DFT-LDA gives an atomically thin sheet of Sn<sub>2</sub>Ge<sub>6</sub>S<sub>3</sub>Se<sub>5</sub> (Pm, No. 6) (2 layers) (remark: doubtful) an energy of cleavage of 0.36 J/m². PET-OMat-S (machine-learned potential) gives NiIn<sub>4</sub> (Ccce, No. 68) a volume of 23.3 Å³ per atom. DFT (PBEsol) gives CaMg<sub>14</sub>Mn (Amm2, No. 38) a unit-cell edge length a of 10.21 Å, a unit cell dimension b of 6.351 Å and a c of 11.19 Å. DFT (PBEsol) gives the (1 0 0) HfTiN surface (Cmmm, No. 65) (13.9 Å film) a ⟨d<sub>NN</sub>⟩ of 2.108 Å, a film thickness measured between the outermost atomic centers of 12.93 Å and a shortest interatomic distance d<sub>min</sub> of 1.999 Å. DFT (PBEsol) predicts that the (010) surface of Ta2WCN2 (Amm2, orthorhombic) (thickness t = 7.3 Å) has a workfunction of 4.53 eV. RPBE gives hexagonal Ni<sub>3</sub>Sn (remark: doubtful: it includes the strain energy of another functional's geometry) a heat of formation of -0.13 eV atom⁻¹. Experimentally, it has a formation enthalpy of -93.8 kJ/mol. DFT (PBEsol) gives Fe substituting for Zn (site 1 of 3) in zinc orthotellurate (R3, No. 146) (8.33% Fe) (remark: doubtful: the moment doesn't fit the electron count, so bands are partly filled on this k-mesh) a cell spin magnetic moment of 4.473 μ_B and a maximum local spin moment of 3.507 μ_B. PW91 predicts that the (1 0 0) Sr<sub>2</sub>HfZrO<sub>6</sub> surface (I4/m, No. 87) (5.7 Å film) (remark: doubtful: it includes the strain energy of another functional's geometry) has a surface energy σ of 1.14 J/m².